{"compound": "NbBi", "space_group": "I4_1md", "system": "+1.6% (001) biaxial strain, out-of-plane dimension fixed", "method": "PW91", "theoretical band gap [eV]": 0.0}
{"compound": "ordered W0.5Mo0.5S2", "space_group": "P-6m2", "method": "optB88-vdW", "theoretical band gap [eV]": 0.9, "expt.": "W0.5Mo0.5S2 (alloy, P63/mmc): band gap 1.4 eV (photoluminescence at ambient conditions)"}
{"compound": "ordered SrZr0.5Ti0.5O3", "space_group": "P4mm", "system": "in the Ba2ZrTiO6 lattice", "method": "HSE", "theoretical band gap [eV]": 4.1}
{"compound": "NaLaS2", "space_group": "R-3m", "method": "PBE+D3(BJ)", "theoretical band gap [eV]": 2.4}